{"compound": "pyrite-type GeN2", "system": "-2% uniaxial deformation along [111]", "method": "DFT (PBEsol)", "onset of the high-absorption region (α ≥ 10/μm) [eV]": 3.606, "reflectivity at 589 nm [%]": 22.81, "refractive index n (λ = 589 nm)": 2.829, "589 nm extinction coefficient": 0.000, "refractive index n (λ = 193 nm)": 2.656, "193 nm extinction coefficient": 1.966}
{"compound": "TiGeO4", "space_group": "I-4", "system": "lattice fixed to that of SiGeO4", "method": "optPBE-vdW", "onset of the high-absorption region (α ≥ 10/μm) [eV]": 4.858, "reflectivity at 589 nm [%]": 9.683, "refractive index n (λ = 589 nm)": 1.903, "589 nm extinction coefficient": 0.000, "refractive index n (λ = 193 nm)": 2.563, "193 nm extinction coefficient": 1.038}
{"compound": "mercury(II) molybdate", "space_group": "P2/c", "method": "r2SCAN meta-GGA", "onset of the high-absorption region (α ≥ 10/μm) [eV]": 2.788, "refractive index n (λ = 589 nm)": 2.931, "589 nm extinction coefficient": 0.020, "refractive index n (λ = 193 nm)": 1.664, "193 nm extinction coefficient": 1.130}
{"compound": "KCuSe", "space_group": "P6_3/mmc", "method": "DFT (PBEsol)", "onset of the high-absorption region (α ≥ 10/μm) [eV]": 2.701, "reflectivity at 589 nm [%]": 20.86, "refractive index n (λ = 589 nm)": 2.625, "589 nm extinction coefficient": 0.357, "refractive index n (λ = 193 nm)": 1.845, "193 nm extinction coefficient": 1.582}
{"compound": "cation-ordered rocksalt lithium orthoniobate", "method": "r2SCAN meta-GGA", "onset of the high-absorption region (α ≥ 10/μm) [eV]": 4.934, "reflectivity at 589 nm [%]": 12.65, "refractive index n (λ = 589 nm)": 2.104, "589 nm extinction coefficient": 0.000, "refractive index n (λ = 193 nm)": 1.717, "193 nm extinction coefficient": 1.257}
{"compound": "silver aluminate", "space_group": "P6_3/mmc", "system": "(11-20) in-plane biaxial strain of +2.4%", "method": "DD-r2SCANH", "onset of the high-absorption region (α ≥ 10/μm) [eV]": 4.761, "reflectivity at 589 nm [%]": 13.70, "refractive index n (λ = 589 nm)": 2.175, "589 nm extinction coefficient": 0.000, "refractive index n (λ = 193 nm)": 1.587, "193 nm extinction coefficient": 1.552}
{"compound": "In3AsS3", "space_group": "Cm", "method": "GW (G0W0 from r2SCAN)", "onset of the high-absorption region (α ≥ 10/μm) [eV]": 3.091, "reflectivity at 589 nm [%]": 21.29, "refractive index n (λ = 589 nm)": 2.710, "589 nm extinction coefficient": 0.090, "refractive index n (λ = 193 nm)": 2.419, "193 nm extinction coefficient": 2.006}
{"compound": "AgH4WNSe4", "space_group": "I-4", "system": "lattice fixed to that of AgH4WNS4", "method": "HSE06+D3", "onset of the high-absorption region (α ≥ 10/μm) [eV]": 2.186, "reflectivity at 589 nm [%]": 32.49, "refractive index n (λ = 589 nm)": 3.641, "589 nm extinction coefficient": 0.187, "refractive index n (λ = 193 nm)": 1.812, "193 nm extinction coefficient": 1.300}
{"compound": "CdGaSiN3", "space_group": "Cc", "system": "on the lattice of ZnGaSiN3", "method": "HSE06 hybrid DFT", "onset of the high-absorption region (α ≥ 10/μm) [eV]": 5.076, "reflectivity at 589 nm [%]": 13.66, "refractive index n (λ = 589 nm)": 2.172, "589 nm extinction coefficient": 0.000, "refractive index n (λ = 193 nm)": 2.665, "193 nm extinction coefficient": 0.539}
{"compound": "Y2Ga4AlBN8", "space_group": "Amm2", "method": "HSE06 hybrid DFT", "onset of the high-absorption region (α ≥ 10/μm) [eV]": 3.768, "reflectivity at 589 nm [%]": 18.34, "refractive index n (λ = 589 nm)": 2.498, "589 nm extinction coefficient": 0.000, "refractive index n (λ = 193 nm)": 2.897, "193 nm extinction coefficient": 1.291}
{"compound": "Ga6As3P2Sb", "space_group": "Cm", "system": "+1% uniaxial deformation along [001]", "method": "r2SCAN meta-GGA", "onset of the high-absorption region (α ≥ 10/μm) [eV]": 1.666, "reflectivity at 589 nm [%]": 42.13, "refractive index n (λ = 589 nm)": 4.297, "589 nm extinction coefficient": 1.283, "refractive index n (λ = 193 nm)": 1.190, "193 nm extinction coefficient": 2.574}
{"compound": "Hf2ZrSiO8", "space_group": "P-42m", "method": "HSE06 hybrid DFT", "onset of the high-absorption region (α ≥ 10/μm) [eV]": 6.870, "reflectivity at 589 nm [%]": 11.65, "refractive index n (λ = 589 nm)": 2.036, "589 nm extinction coefficient": 0.000, "refractive index n (λ = 193 nm)": 2.506, "193 nm extinction coefficient": 0.070}
{"compound": "Rb3CoH6", "space_group": "Fm-3m", "method": "optB86b-vdW", "onset of the high-absorption region (α ≥ 10/μm) [eV]": 3.841, "reflectivity at 589 nm [%]": 12.41, "refractive index n (λ = 589 nm)": 2.088, "589 nm extinction coefficient": 0.001, "refractive index n (λ = 193 nm)": 1.440, "193 nm extinction coefficient": 0.844}
{"compound": "MoSn2O6", "space_group": "P4_2/mnm", "method": "r2SCAN meta-GGA", "onset of the high-absorption region (α ≥ 10/μm) [eV]": 3.397, "reflectivity at 589 nm [%]": 15.62, "refractive index n (λ = 589 nm)": 2.306, "refractive index n (λ = 193 nm)": 2.049, "193 nm extinction coefficient": 0.774}
{"compound": "SrPbHf2O6", "space_group": "Imm2", "system": "+1.5% biaxial strain parallel to (100), zero out-of-plane strain", "method": "r2SCAN meta-GGA", "onset of the high-absorption region (α ≥ 10/μm) [eV]": 4.460, "reflectivity at 589 nm [%]": 15.15, "refractive index n (λ = 589 nm)": 2.275, "589 nm extinction coefficient": 0.000, "refractive index n (λ = 193 nm)": 2.568, "193 nm extinction coefficient": 1.441}
{"compound": "Rb2Ag2ZrSe4", "space_group": "C222", "system": "at 2 GPa", "method": "TASK", "onset of the high-absorption region (α ≥ 10/μm) [eV]": 3.386, "reflectivity at 589 nm [%]": 15.81, "refractive index n (λ = 589 nm)": 2.320, "589 nm extinction coefficient": 0.000, "refractive index n (λ = 193 nm)": 1.853, "193 nm extinction coefficient": 0.686}
{"compound": "ZrSnSi2O8", "space_group": "I-4", "system": "+3% biaxial strain parallel to (001), zero out-of-plane strain", "method": "DFT (PBEsol)", "onset of the high-absorption region (α ≥ 10/μm) [eV]": 3.167, "reflectivity at 589 nm [%]": 16.25, "refractive index n (λ = 589 nm)": 2.350, "589 nm extinction coefficient": 0.000, "refractive index n (λ = 193 nm)": 2.501, "193 nm extinction coefficient": 0.921}
{"compound": "HfZrMo4O16", "space_group": "C2", "system": "-1% biaxial strain in the (001) plane", "method": "r2SCAN meta-GGA", "onset of the high-absorption region (α ≥ 10/μm) [eV]": 3.703, "reflectivity at 589 nm [%]": 17.33, "refractive index n (λ = 589 nm)": 2.426, "589 nm extinction coefficient": 0.000, "refractive index n (λ = 193 nm)": 2.064, "193 nm extinction coefficient": 1.193}
{"compound": "α-quartz SiO2", "space_group": "P3221", "system": "+3.6% shear strain between [11-20] and [0001]", "method": "DFT (PBEsol)", "onset of the high-absorption region (α ≥ 10/μm) [eV]": 7.510, "reflectivity at 589 nm [%]": 5.394, "refractive index n (λ = 589 nm)": 1.605, "589 nm extinction coefficient": 0.000, "refractive index n (λ = 193 nm)": 1.813, "193 nm extinction coefficient": 0.002, "measured": "unstrained SiO2 (quartz, P3121): refractive index 1.553 (at 589.3 nm, 293 K)"}
{"compound": "Ba2Mg2SiGe", "space_group": "Pmc21", "method": "B3LYP", "remark": "doubtful: the result may have an error that comes from the set-up or the analysis", "onset of the high-absorption region (α ≥ 10/μm) [eV]": 1.277}
{"compound": "BeCu2GeS4", "space_group": "I-4", "method": "DFT (PBEsol)", "onset of the high-absorption region (α ≥ 10/μm) [eV]": 1.656, "reflectivity at 589 nm [%]": 29.32, "refractive index n (λ = 589 nm)": 2.845, "589 nm extinction coefficient": 1.147, "refractive index n (λ = 193 nm)": 2.464, "193 nm extinction coefficient": 1.711}
{"compound": "lead metasilicate", "space_group": "Pmmn", "method": "rev-vdW-DF2", "onset of the high-absorption region (α ≥ 10/μm) [eV]": 3.864, "reflectivity at 589 nm [%]": 15.77, "refractive index n (λ = 589 nm)": 2.317, "589 nm extinction coefficient": 0.000, "refractive index n (λ = 193 nm)": 2.355, "193 nm extinction coefficient": 1.121, "measured": "PbSiO3 (monoclinic): refractive index 1.961 (at 589 nm, anisotropic crystal)"}
{"compound": "MgGeS3", "space_group": "Pnma", "method": "SG4", "onset of the high-absorption region (α ≥ 10/μm) [eV]": 1.245, "reflectivity at 589 nm [%]": 40.13, "refractive index n (λ = 589 nm)": 3.402, "589 nm extinction coefficient": 1.831, "refractive index n (λ = 193 nm)": 2.124, "193 nm extinction coefficient": 2.360}
{"compound": "trirutile Ta2VO6", "system": "(001) in-plane biaxial strain of +1%", "method": "r2SCAN meta-GGA", "remark": "not the ground state", "onset of the high-absorption region (α ≥ 10/μm) [eV]": 1.180, "reflectivity at 589 nm [%]": 14.60, "refractive index n (λ = 589 nm)": 1.839, "589 nm extinction coefficient": 0.744, "refractive index n (λ = 193 nm)": 2.188, "193 nm extinction coefficient": 1.245}
{"compound": "MgVO3", "space_group": "Cmcm", "system": "(010) in-plane biaxial strain of -1%", "method": "HSE06 hybrid DFT", "onset of the high-absorption region (α ≥ 10/μm) [eV]": 4.290, "reflectivity at 589 nm [%]": 7.971, "refractive index n (λ = 589 nm)": 1.787, "589 nm extinction coefficient": 0.000, "refractive index n (λ = 193 nm)": 2.149, "193 nm extinction coefficient": 0.003}
{"compound": "α-carbon monoxide", "system": "-3.6% uniaxial deformation along [001]", "method": "GAM", "onset of the high-absorption region (α ≥ 10/μm) [eV]": 6.022, "reflectivity at 589 nm [%]": 2.973, "refractive index n (λ = 589 nm)": 1.417, "589 nm extinction coefficient": 0.000, "refractive index n (λ = 193 nm)": 1.615, "193 nm extinction coefficient": 0.450, "measured": "CO (P213): refractive index 1.3 (film, at 632.8 nm, 20 K, laser interferometry)"}
{"compound": "PbAl2SnO6", "space_group": "Amm2", "method": "DFT (PBEsol)", "onset of the high-absorption region (α ≥ 10/μm) [eV]": 2.324, "reflectivity at 589 nm [%]": 20.12, "refractive index n (λ = 589 nm)": 2.591, "589 nm extinction coefficient": 0.284, "refractive index n (λ = 193 nm)": 2.055, "193 nm extinction coefficient": 1.200}
{"compound": "ordered Sc0.2Al0.8N", "space_group": "Immm", "system": "(001) in-plane biaxial strain of -1.2%", "method": "r2SCAN meta-GGA", "onset of the high-absorption region (α ≥ 10/μm) [eV]": 4.450, "reflectivity at 589 nm [%]": 17.73, "refractive index n (λ = 589 nm)": 2.454, "589 nm extinction coefficient": 0.000, "refractive index n (λ = 193 nm)": 2.668, "193 nm extinction coefficient": 0.717, "measured": "Sc0.2Al0.8N (wurtzite, P63mc): refractive index 2.124 (film, at 1550 nm, in the basal plane, prism coupling)"}
{"compound": "InSbSSe2", "space_group": "P3m1", "system": "+1% [11-20] uniaxial strain, lateral dimensions fixed", "method": "rev-vdW-DF2", "onset of the high-absorption region (α ≥ 10/μm) [eV]": 1.500, "reflectivity at 589 nm [%]": 43.44, "refractive index n (λ = 589 nm)": 3.899, "589 nm extinction coefficient": 1.891, "refractive index n (λ = 193 nm)": 1.188, "193 nm extinction coefficient": 1.558}
{"compound": "BeCaO2", "space_group": "I-42d", "system": "+0.5% biaxial strain in the (001) plane", "method": "DFT (PBEsol)", "onset of the high-absorption region (α ≥ 10/μm) [eV]": 5.624, "reflectivity at 589 nm [%]": 10.95, "refractive index n (λ = 589 nm)": 1.989, "589 nm extinction coefficient": 0.000, "refractive index n (λ = 193 nm)": 2.568, "193 nm extinction coefficient": 0.709}
{"compound": "Bi3GaS3Te3", "space_group": "Pm", "system": "(001) in-plane biaxial strain of +2.4%", "method": "MGGAC", "onset of the high-absorption region (α ≥ 10/μm) [eV]": 2.110, "reflectivity at 589 nm [%]": 40.51, "refractive index n (λ = 589 nm)": 4.452, "589 nm extinction coefficient": 0.455, "refractive index n (λ = 193 nm)": 1.057, "193 nm extinction coefficient": 1.690}
{"compound": "MgGa2GeO6", "space_group": "R3", "system": "lattice fixed to that of MgGa2SnO6", "method": "DFT (PBEsol)", "onset of the high-absorption region (α ≥ 10/μm) [eV]": 3.687, "reflectivity at 589 nm [%]": 14.11, "refractive index n (λ = 589 nm)": 2.204, "589 nm extinction coefficient": 0.000, "refractive index n (λ = 193 nm)": 2.240, "193 nm extinction coefficient": 0.759}